CaLa2Te3 (P-3m1) (sheared by +1.8% between the [0001] and [1-100] axes) was studied in AM05, where its calculated E_gap equals 0.00 eV. Within Hartree-Fock, Ba3OS2 (P-3m1) is found to have a calculated E_gap of 9.29 eV. Within PBEsol+D3, SnCl3 (C2/m) (at 6 GPa) (remark: doubtful: the cells may differ in a second way, such as a distortion that only some of them made, so their differences needn't come from the stated change) is found to have a calculated E_gap of 1.22 eV. AuBrRb2 (Cmcm) was studied in HSE06, where its calculated E_gap equals 0.81 eV. mercury sulfide (C2) was studied in DSH, where its calculated E_gap equals 2.15 eV. Measurements on HgS (cinnabar (alpha), P3121) find a band gap of 2.1 eV (direct). Within HSE06+D3(BJ), AsIn3S2Se4 (Cm) is found to have a calculated E_gap of 0.90 eV. Al5Ru3 (P4mm) was studied in WC, where its calculated E_gap equals 0.00 eV. AuBaBiCa (F-43m) was studied in HSE06, where its calculated E_gap equals 0.66 eV. CaCuF6 (R-3) (+1.6% biaxial strain parallel to (0001)) was studied in WC, where its calculated E_gap equals 0.00 eV. Within DSH, SrGa2O4 (P21) (on the lattice of SrAl2O4) is found to have a calculated E_gap of 6.83 eV. In the lab, unstrained SrGa2O4 (phase not stated) shows an optical gap of 4.7 eV (optical absorption). Al4GaN2P3 (I-4m2) (-0.8% biaxial strain parallel to (001)) was studied in r2SCAN (remark: doubtful: the gap is so narrow that the bands may be crossed or inverted), where its calculated E_gap equals 0.13 eV. wulfenite (PbMoO4) (I41/a) (at 3 GPa) was studied in HSE06, where its calculated E_gap equals 3.51 eV. silica (I4_1/amd) (at the lattice parameters of GeO2) was studied in HSE06, where its calculated E_gap equals 5.64 eV. In the lab, unstrained SiO2 (phase not stated) shows a band gap of 8.8 eV (approximate value). Within optB86b-vdW, indium oxide (C2/m) (uniaxial strain ∥ [100]: -3%) is found to have a calculated E_gap of 0.77 eV. Experiment gives unstrained In2O3 (bixbyite) a band gap of 2.9 eV (direct, dipole-forbidden). Ca2Bi3 (Immm) was studied in HSE06, where its calculated E_gap equals 0.00 eV. Within r2SCAN, TaSi2CGe2 (Imm2) is found to have a calculated E_gap of 0.00 eV. Within DD-r2SCANH, boron nitride (P-6m2) is found to have a calculated E_gap of 6.65 eV. In experiments on it, the optical gap is 6.04 eV (deep-UV cryogenic micro-photoluminescence of the exciton). CaZnAuAl (Cmc21) was studied in PBEsol, where its calculated E_gap equals 0.00 eV. Bi2PdPt2 (R-3m) (-2% biaxial strain parallel to (0001)) was studied in OFR2, where its calculated E_gap equals 0.00 eV. Cd2MgTe3 (Imm2) was studied in DD-r2SCANH, where its calculated E_gap equals 2.52 eV. MgIrGa (I4mm) was studied in r2SCAN, where its calculated E_gap equals 0.00 eV. Within rev-vdW-DF2, AlLuN4Sc2 (R3m) (remark: doubtful: the gap is so narrow that the bands may be crossed or inverted) is found to have a calculated E_gap of 0.12 eV. GaLa2Zn (P4/mmm) was studied in HSE06, where its calculated E_gap equals 0.00 eV. zirconium monosulfide (P4/nmm) (+0.8% biaxial strain parallel to (110)) was studied in r2SCAN, where its calculated E_gap equals 0.00 eV. Experiment gives unstrained ZrS (NaCl type, Fm-3m) a band gap of 0 eV (a metal, no gap).